Calculated properties

r²SCAN+rVV10 predicts that antifluorite K2IrCl6 has a formation energy from the elements of -1.5 eV atom⁻¹. Experimentally, it has a formation enthalpy of -1197 kJ/mol (single crystal, 298 K).

r2SCAN gives YMg3 (Pm-3m) a ρ of 2.64 g/cc, a cohesive energy (E_coh) of 2.38 eV atom⁻¹ and a N(EF) of 0.82 per eV per atom.

HSE06 predicts that Cs2AgBiI6 (P-3m1) has a theoretical bandgap energy of 2.7 eV.

HSE06 predicts that perovskite BaZrS3 has a theoretical minimum direct energy gap of 1.80 eV. As measured, it has a band gap of 1.88 eV (powder, diffuse reflectance).